Computed values

compound & space group & functional & V/N [Å3/atom] & observed \\
\hline
Ba$_5$Zn$_2$Al$_3$Pb & #187 & r²SCAN & 32.5 & - \\
TaGeB & Cmcm & r²SCAN & 12.4 & - \\
RbLiCl$_2$ & #63 & r2SCAN+rVV10 & 26.0 & - \\
MgFeAlH6 & F-43m & r²SCAN & 6.6 & - \\
RhSn & P21/c & r²SCAN & 17.2 & RhSn (P213): volume = 16.92 Å³/atom (diffraction) \\
AgAsS$_2$ & #148 & r2SCAN+rVV10 & 21.3 & volume = 21.44 Å³/atom (diffraction) \\
LiGaO$_2$ & #227 & r²SCAN & 8.8 & LiGaO2 (Pna21): volume = 10.75 Å³/atom (diffraction) \\
delta-YH2 & Fm-3m & r²SCAN & 11.7 & volume = 12.02 Å³/atom (diffraction) \\